[DFT-PBEsol] As1 Ga3 Sb2 [I4̄m2] (remark: without LO-TO splitting): highest-frequency Γ mode without LO–TO splitting = 238 cm^-1
[PET-OMAD-S (machine-learned potential)] Hf1 N4 Ti1 Zr2 [P2/m], ε_biax = +1.2% in the (001) plane: strain-induced change in total energy = 3.589 meV per atom, avg. in-plane stress (+ = tension) = 4.332 GPa
[DFT-HSE06] hexagonal-diamond Ge [P63/mmc], -3% biaxial strain in the (0001) plane: calculated min. direct gap = 0.230 eV
[HSEsol] TiZr2O6 [P-3m1], on the lattice of HfZr2O6: calculated min. direct gap = 3.426 eV
[DFT-r2SCAN] Hf1 N2 Ta1 [P3̄m1]: mean density of states in a window of roughly ±0.2 eV centred on EF = 0.403 states/eV per atom, Fermi velocity averaged over the Fermi surface = 4.934 10⁵ m/s
[DFT-PBE] In1 Nd1 Sr2 [Fm3̄m]: formation energy from the elements = -0.04 eV per atom
[PW91] Ag1 Cl8 Cu1 Y2 [P4̄]: electron effective mass m* = 1.35 m0
[DFT-HSE06] Mo1 Se2, nanosheet: calculated band gap Eg = 2.06 eV
[RPBE] N2 Ni1 Pb2 [I4/mmm]: mean density of states in a window of roughly ±0.2 eV centred on EF = 0.769 states/eV per atom
[DFT (LDA)] Al1 Ga5 N5 P1 [P3m1], pressurized to 4 GPa: mean density of states in a window of roughly ±0.4 eV centred on EF = 0.053 states/eV per atom
[rev-vdW-DF2] Ge3Sn2C3 [P3m1], +2.4% uniaxial strain along [0001]: unit-cell parameter a = 3.002 Å, unit-cell edge length c = 17.19 Å, mass density = 6.082 g cm⁻³, avg. NN distance rNN = 2.069 Å, minimum first-shell coordination distance d_min of Sn = 2.222 Å, longest Sn–neighbour distance in the first coordination sphere = 3.002 Å
[PET-OMAD-S (machine-learned potential)] HfTi4N5 [R-3m], -1% biaxial strain in the (0001) plane: V/N = 9.6 Å3/atom
[DFT-PBEsol] Co2 Si3 Ta1 Zr2 [Cmc2₁]: formation energy from the elements = -0.87 eV per atom
[DFT-PBEsol] Mo3 S8 W1, nanosheet, both in-plane lattice constants changed by +3.2%: E_vac − E_CBM = 4.66 eV
[vdW-DF-cx] 1T-GeSe2 [P-3m1], on the lattice of SnSe2 (remark: doubtful): mean density of states in a window of roughly ±0.2 eV centred on EF = 0.408 states/eV per atom
[SevenNet-0 (machine-learned potential)] In3GaP4 [P3m1], +2% uniaxial strain along [1-100], other dimensions held: strain-induced change in total energy = 2.998 meV per atom, longitudinal stress in uniaxial tension (+) or compression (−) = 1.917 GPa
[DFT-PBEsol] fluorite-type PtAl₂ [Fm3̄m]: formation energy from the elements = -0.86 eV per atom [experiment: formation enthalpy = -252 kJ/mol (quoted from the de Boer and Pretorius compilations)]
[DFT-r2SCAN] Te2 V1, nanosheet: net magnetization = 0.33 μB per atom
[DFT-PBEsol] Ag2 Ba1 Ge1 S4 [I4̄2m], (001) plane strained biaxially by +3%, remaining dimensions unchanged: avg. NN distance rNN = 2.479 Å, minimum first-shell coordination distance d_min of Ag = 2.629 Å, longest Ag–neighbour distance in the first coordination sphere = 2.629 Å
[TPSS] δ-Ni₅Ga₃: calculated band gap Eg = 0.00 eV
[DFT-PBE] Cd3 S1 Se2 [Imm2]: formation energy from the elements = -0.62 eV per atom
[r²SCAN+rVV10] S3 Se2 Te3 W4 [Pm], ε_biax = +3% in the (001) plane: strain-induced change in total energy = 25.90 meV per atom, avg. in-plane stress (+ = tension) = 5.734 GPa
[DFT-PBEsol] RbAuSe [Cmcm], +1.5% biaxial strain in the (001) plane: unit-cell parameter a = 6.863 Å, cell length b = 8.484 Å, unit-cell edge length c = 6.704 Å, mass density = 6.150 g cm⁻³, avg. NN distance rNN = 2.776 Å, minimum first-shell coordination distance d_min of Rb = 3.480 Å [experiment: RbAuSe (Cmcm): a = 6.782, b = 8.332, c = 6.744 Å (diffraction, on the paper's own axes)]
[DFT-r2SCAN] Cl4 Cs6 O1 [R3̄c] (remark: doubtful): directionally averaged hole effective mass (harmonic mean) = 5.925 m0